Calculated properties

* Pd3LaO4 (Pm-3n): HSE06 calculated bandgap 0.00 eV
* OsCd8Hg3Se12 (P1): r2SCAN+rVV10 calculated bandgap 0.00 eV
* AlIn31N32 (Pm-3m): r2SCANh calculated bandgap 1.14 eV
* Sn3In8RuMg4As16 (I-4m2): HSEsol calculated bandgap 1.04 eV
* GaZn2PN4 (I-4): r2SCAN+rVV10 calculated bandgap 2.88 eV
* ScSeS (P-1): HSE06 calculated bandgap 1.94 eV
* lithium magnesium orthosilicate (Pc): HSE06 calculated bandgap 6.96 eV
* BiLaTe (P4/nmm): HSE06 with spin-orbit coupling calculated bandgap 0.00 eV
* ordered Mg0.2Hg0.8Te (Cmc21): HSE06 calculated bandgap 0.62 eV
* Sb2TeO6 (C2/c): HSE06 calculated bandgap 2.96 eV
* LiNbO3 (Pnma): HSE06 calculated bandgap 3.85 eV; vs measured: LiNbO3 (ferroelectric, congruent, R3c): optical gap 3.94 eV (UV-VIS absorption)
* AlIn7Cu8Se8S8 (C2): HSEsol calculated bandgap 1.20 eV
* AlSc7Au8S16 (R-3m), without spin polarization: r2SCANh calculated bandgap 1.79 eV
* Ti3GeO8 (C222): HSE06 calculated bandgap 4.05 eV
* RbLaW2O8 (C2/m): HSE06 calculated bandgap 5.21 eV
* Zr5Mg2O12 (P1): r2SCAN calculated bandgap 4.52 eV
* calcium molybdate (I41/amd): r2SCAN calculated bandgap 4.21 eV; vs measured: CaMoO4 (I41/a): band gap 4.76 eV (single crystal, optical absorption edge)
* BiCs2Sb2 (Fmmm): HSE06 with spin-orbit coupling calculated bandgap 0.42 eV
* Cu3PdCa4 (Pm): r2SCAN calculated bandgap 0.00 eV
* ThCeN2 (R-3m): r2SCAN+rVV10 calculated bandgap 0.00 eV
* Al4BaO7 (Pnma): r2SCAN calculated bandgap 5.06 eV
* CaSc2O4 (Pnma): DD-r2SCANH calculated bandgap 6.24 eV
* chalcopyrite SnBeAs2 (I-42d): DD-RSH-CAM with spin-orbit coupling calculated bandgap 1.20 eV
* MoZr26O54 (Fm-3m): HSE06 calculated bandgap 3.91 eV